crystal  space group  measured  theory  volume [Å³/atom]
PbICl  Pnma, No. 62  -  rev-vdW-DF2  30
Mg3Cd2O4(OH)2  P-3m1, No. 164  -  r2SCAN+rVV10  10
Mo9P  Cmcm, No. 63  -  PBE  15
AgSnF6  I4/mmm, No. 139  AgSnF6 (P-1): volume 14.73 Å³/atom (diffraction)  r2SCAN  18
KTaI6  F-43m, No. 216  -  r2SCAN  47
K3TaSe4  I-43m, No. 217  -  r2SCAN+rVV10  31
LiLa2ScS5  Cmc2_1, No. 36  -  PBE  22
Na6Ge2O7  C2/c  -  r2SCAN  14
Rb2AgRhCl6  Fm-3m, No. 225  -  r2SCAN+rVV10  25
α-HfNI  -  -  r2SCAN+D4  24
LiCo2O3  C2/m, No. 12  -  r2SCAN+U  9
RhSn  P6_3/mmc, No. 194  RhSn (P213): volume 16.90 Å³/atom (diffraction)  r2SCAN  19
K2PtI4Cl2  I4/mmm, No. 139  -  r2SCAN+rVV10  34
CeB2  P6/mmm, No. 191  -  r2SCAN  12
LaRhGe  Pnma, No. 62  -  r2SCAN  21
HgAl2O4  Fd-3m, No. 227  -  PBE  11
Y3SbSe6  P2_1/m, No. 11  -  r2SCAN+rVV10  29
Ce2Ti2Sn2N  I4/mmm, No. 139  -  PBE  22
YMgAl  P-62m, No. 189  -  PBE  24
Ti5Sn  P-62m, No. 189  -  r2SCAN  18
MoCl3  Pmmn, No. 59  MoCl3 (C2/c): volume 22.32 Å³/atom (diffraction)  PBE  32
TlCuHg2Te4  I-4, No. 82  -  r2SCAN  33
TaPdSi  Pnma, No. 62  -  PBE  15
RbMo2F6  I-4m2, No. 119  -  r2SCAN+U  18
GdSi2  P6/mmm, No. 191  -  PBE  19
BaSO4  C2/c  BaSO4 (Pnma): volume 14.46 Å³/atom (diffraction)  HSE06  14
Mn2SnN4  Fd-3m, No. 227  -  r2SCAN  11
Ta3Be2  P4/mbm, No. 127  -  r2SCAN  14
hexagonal ZrO  -  ZrO (Fm-3m): volume 12.33 Å³/atom (diffraction)  r2SCAN  13
HfFe5  P6/mmm, No. 191  -  r2SCAN  14
LaRh4Sb12  Im-3, No. 204  -  r2SCAN  24
CrNbCl6  C2/m, No. 12  -  r2SCAN+U+rVV10  25